Simulation summary

HSE06 predicts that lanthanum scandium sulfide (LaScS3) (Pnma) has a theoretical electronic band gap of 2.8 eV.
HSE06 predicts that calcium lanthanum silver fluoride (Ca2LaAgF8) (P4/mmm) has a theoretical electronic band gap of 5.5 eV.
HSE06 gives CaLaMnNbO6 (P21) a theoretical electronic band gap of 3.4 eV.
HSE06 gives Li2TaN2F (Pmmn) a theoretical electronic band gap of 2.7 eV.
HSE06 predicts that barium strontium tantalum oxide (Ba3SrTa2O9) (P6_3/m) has a theoretical electronic band gap of 5.8 eV.
r2SCAN predicts that YRh4Ga3 (R-3m) has a theoretical electronic band gap of 0.0 eV.
DD-r2SCANH with spin-orbit coupling predicts that CdZn4O5 (P3m1) has a theoretical electronic band gap of 1.4 eV.
r2SCANh predicts that wolframite-type ScNbO4 (P2/c) has a theoretical electronic band gap of 4.9 eV. When it is measured, the band gap is 4.8 eV (monoclinic wolframite-type, powder, UV-vis diffuse reflectance).
HSE06 gives cesium phosphide (Cs3P7) (P4_1) a theoretical electronic band gap of 3.1 eV.
HSE06 predicts that cubic La2O3 (Ia-3) has a theoretical electronic band gap of 5.0 eV. Measurements on La2O3 (C-form, Ia-3) find an optical gap of 5.6 eV (film, onset of strong absorption, UV absorption edge).
HSE06 predicts that magnesium indium tantalum oxide (Mg2InTaO6) (R3) has a theoretical electronic band gap of 5.5 eV.
r2SCAN+rVV10 gives KCuZrS3 (Cmcm) a theoretical electronic band gap of 0.8 eV. In the lab, it shows a band gap of 1.4 eV (powder, diffuse reflectance).
HSE06 gives BaZnSiO4 (P6_3) a theoretical electronic band gap of 5.5 eV.
HSE06 gives wurtzite BP a theoretical electronic band gap of 1.7 eV. When BP (F-43m) is measured, the band gap is 2.2 eV (powder, optical spectroscopy).
HSE06 gives Te4O9 (R-3) a theoretical electronic band gap of 3.6 eV.
DD-r2SCANH gives S (P3_221) a theoretical electronic band gap of 3.3 eV. When S (Fddd) is measured, the band gap is 2.6 eV (300 K).